Task: estimate the PBEsol+D3(BJ) result for Au6LiAg in Cmmm (+1.5% uniaxial strain along [010]).
Answer: near-Fermi-level density of states (DOS, window half-width ≈ 0.2 eV) 0.274 states/eV per atom

Task: estimate the HSE12s result for cubic TaC ([001]–[110] shear strain: +2.25%).
Answer: near-Fermi-level density of states (DOS, window half-width ≈ 0.2 eV) 0.257 states/eV per atom, average v_F 11.66 10⁵ m/s, E_strain 3.778 meV/atom and tangential stress 4.972 GPa

Task: estimate the mBEEF result for Hf₃TiC₂N₂ in Cmmm.
Answer: near-Fermi-level density of states (DOS, window half-width ≈ 0.2 eV) 0.270 states/eV per atom

Q: What does r2SCAN+SOC give for tetragonal MoB ([110]–[001] shear strain: +1.5%)?
A: The near-Fermi-level density of states (DOS, window half-width ≈ 0.2 eV) is 0.322 states/eV per atom, the E_strain is 1.636 meV/atom and the tangential stress is 3.391 GPa.

Q: What does DFT (LDA) give for Sn₂Si₂CGe₃ in Amm2 (pressure: 8 GPa)?
A: The near-Fermi-level density of states (DOS, window half-width ≈ 0.2 eV) is 0.141 states/eV per atom.

Task: estimate the DFT-HSE06 result for Mg2ZrTi in P4mm.
Answer: near-Fermi-level density of states (DOS, window half-width ≈ 0.2 eV) 0.357 states/eV per atom and average v_F 4.682 10⁵ m/s

Q: What does DFT-PBEsol give for Zr₄N₃ in Cmmm (lattice fixed to that of Ti₄N₃)?
A: The near-Fermi-level density of states (DOS, window half-width ≈ 0.2 eV) is 0.357 states/eV per atom.

Task: estimate the DFT-PBEsol result for WMoSi₂ in P2₁/m.
Answer: near-Fermi-level density of states (DOS, window half-width ≈ 0.2 eV) 0.146 states/eV per atom, VRH shear modulus G 135.4 GPa, Hill-averaged Young's modulus 342.1 GPa, Poisson's ratio (Voigt–Reuss–Hill average) 0.264, longitudinal acoustic velocity (polycrystalline average) 6.486 km/s and aggregate shear-wave velocity V_S 3.675 km/s

Task: estimate the DFT-PBEsol result for D019 Fe3Sn in P63/mmc (+3.6% shear strain between [11-20] and [0001]).
Answer: near-Fermi-level density of states (DOS, window half-width ≈ 0.2 eV) 0.653 states/eV per atom, degree of spin polarisation around E_F -9.41 %, maximum local spin moment 2.242 μB, E_strain 3.487 meV/atom and tangential stress 2.327 GPa
When unstrained Fe3Sn (P63/mmc) is measured, the ordered moment is 2.27 μB (single crystal, for Fe, 2 K, SQUID saturation magnetisation per Fe).

Task: estimate the HSE12 result for CdPt₅As in P4/mmm (lattice fixed to that of CdPt₅P).
Answer: near-Fermi-level density of states (DOS, window half-width ≈ 0.2 eV) 0.300 states/eV per atom

Q: What does DFT-PBEsol give for Hf3VN4 in P-6m2 (on the lattice of Hf3NbN4)?
A: The near-Fermi-level density of states (DOS, window half-width ≈ 0.2 eV) is 0.530 states/eV per atom.

Q: What does HISS give for Ca₂AlSi in Amm2?
A: The near-Fermi-level density of states (DOS, window half-width ≈ 0.2 eV) is 0.217 states/eV per atom and the average v_F is 5.957 10⁵ m/s.

Task: estimate the DFT-PBEsol result for RePd₂PtO₆ in Cmmm.
Answer: near-Fermi-level density of states (DOS, window half-width ≈ 0.2 eV) 0.601 states/eV per atom

Task: estimate the AM05 result for WNi3 in I4/mmm.
Answer: near-Fermi-level density of states (DOS, window half-width ≈ 0.2 eV) 0.671 states/eV per atom and average v_F 3.143 10⁵ m/s

Q: What does DFT-r2SCAN give for MgSbS in Pmn2₁?
A: The near-Fermi-level density of states (DOS, window half-width ≈ 0.2 eV) is 0.266 states/eV per atom, the polarization-averaged intraband plasma energy is 3.690 eV and the product of resistivity and electron mean free path, averaged over directions is 27.08 10⁻¹⁶ Ω m².

Q: What does DFT-HSE06 give for Ni₈Sn in I4/mmm (under biaxial strain of +1.5% in the (001) plane) (remark: doubtful: it relaxed to a cell whose proportions differ from the given one's by over 8%)?
A: The near-Fermi-level density of states (DOS, window half-width ≈ 0.2 eV) is 0.360 states/eV per atom, the degree of spin polarisation around E_F is -32.81 %, the maximum local spin moment is 0.812 μB, the E_strain is 4.925 meV/atom and the mean in-plane stress (negative in compression) is 3.963 GPa.

Q: What does HSE03 give for Zr₃Se₂Te₄ in P3̄m1?
A: The near-Fermi-level density of states (DOS, window half-width ≈ 0.2 eV) is 0.222 states/eV per atom.

Task: estimate the optPBE-vdW result for AlP₃ in R3̄m.
Answer: near-Fermi-level density of states (DOS, window half-width ≈ 0.2 eV) 0.090 states/eV per atom, VRH shear modulus G 37.64 GPa, Hill-averaged Young's modulus 94.91 GPa, C11 163.2 GPa, C12 46.68 GPa and C13 27.93 GPa

Q: What does DFT-PBEsol give for Ta5Pt in C2/m (-0.75% biaxial strain in the (100) plane)?
A: The near-Fermi-level density of states (DOS, window half-width ≈ 0.2 eV) is 0.643 states/eV per atom, the E_strain is 1.850 meV/atom and the mean in-plane stress (negative in compression) is -2.347 GPa.

Q: What does DFT-PBEsol give for HgScAu₂Si₂ in P6̄m2?
A: The near-Fermi-level density of states (DOS, window half-width ≈ 0.2 eV) is 0.312 states/eV per atom.

Q: What does r2SCAN+SOC give for W₂Nb₅ in R3̄m?
A: The near-Fermi-level density of states (DOS, window half-width ≈ 0.2 eV) is 1.041 states/eV per atom.

Q: What does DFT (LDA) give for Cd₅SSe₄ in I4/mmm?
A: The near-Fermi-level density of states (DOS, window half-width ≈ 0.2 eV) is 0.317 states/eV per atom.

Task: estimate the PBEsol+SOC result for L21 MnFe₂Si (under biaxial strain of +1.6% in the (110) plane).
Answer: near-Fermi-level density of states (DOS, window half-width ≈ 0.2 eV) 0.997 states/eV per atom, maximum local spin moment 2.456 μB and max. abs. orbital moment on a single atom 0.013 μB

Q: What does DFT-PBEsol give for MnPt₂ in Immm (remark: not the ground state)?
A: The near-Fermi-level density of states (DOS, window half-width ≈ 0.2 eV) is 1.141 states/eV per atom, the average v_F is 3.479 10⁵ m/s, the degree of spin polarisation around E_F is 49.28 % and the maximum local spin moment is 3.326 μB.